Calculated properties

Q: What does rigid-ion Morse (force field) give for SnSc2MgO6 (R3, no. 146) (remark: without LO-TO splitting)?
A: The ω_max(Γ) is 757 1/cm.

Q: What does GGA-PBEsol give for Zr4N2SbS (P-6m2, no. 187) (remark: doubtful)?
A: The c-axis electron-phonon resistivity at 300 K is 39.75 uOhm cm.

Task: estimate the HSE12s result for As2Se3 (P-3m1, no. 164) (pressurized to 2 GPa).
Answer: calculated minimum vertical band gap 0.798 eV
As measured, As2Se3 (phase not stated) at ambient pressure has a smallest direct gap of 2.0 eV (single crystal, 300 K, optical absorption).

Task: estimate the HSE result for NaS (Immm, no. 71).
Answer: mean atomic volume 23.6 Å³/atom
When NaS (R-3m) is measured, the volume is 26.23 Å³/atom (diffraction).

Task: estimate the HSE result for AlIn3PAs3 (R3m, no. 160) (uniaxially strained by -1.5% along [1-100]).
Answer: calculated minimum vertical band gap 1.006 eV, E_strain 1.703 meV per atom and uniaxial stress (tension positive) -1.372 GPa

Task: estimate the HSE result for Rh2OsTa (P4/mmm, no. 123).
Answer: DOS near EF (about ±0.2 eV) 0.509 states/eV per atom, mean Fermi velocity ⟨vF⟩ 6.102 10⁵ m/s, VRH Poisson's ratio 0.255, longitudinal sound speed in the polycrystalline material 5.869 km/s, S-wave velocity of the polycrystalline material 3.367 km/s and Debye temperature from elastic constants 457.6 K

Task: estimate the PET-OMat-S (machine-learned potential) result for Hf2KN3 (P-3m1, no. 164) (remark: without LO-TO splitting).
Answer: ω_max(Γ) 613 1/cm

Task: estimate the r²SCAN+D3(BJ) result for CdI2-type SiS2 (uniaxially strained by +0.5% along [11-20]).
Answer: mean atomic volume 18.2 Å³/atom
In the lab, unstrained SiS2 (I-42d) shows a volume of 21.34 Å³/atom (diffraction).

Task: estimate the GGA-PBEsol result for Si3GeSn2 (I-4m2, no. 119).
Answer: mean atomic volume 25.0 Å³/atom

Q: What does GGA-PBEsol give for GeSi5 (Imm2, no. 44) (uniaxially strained by +1% along [001])?
A: The calculated energy band gap is 0.38 eV.

Q: What does GGA-PBEsol give for Cd2ZnO3 (Cc)?
A: The wavenumber of the lowest-lying optical phonon at the Brillouin zone centre (negative if imaginary) is 51.01 1/cm.

Q: What does GGA-PBEsol give for Co2IrLa (C2/m, no. 12) (remark: doubtful: it relaxed to a cell whose proportions differ from the given one's by over 8%)?
A: The elastic constant C12 is 118.5 GPa, the elastic constant C13 is 48.66 GPa, the elastic constant C33 is 178.6 GPa, the elastic constant C44 is 17.70 GPa, the largest atomic spin magnetic moment is 0.880 μ_B and the VRH Poisson's ratio is 0.330.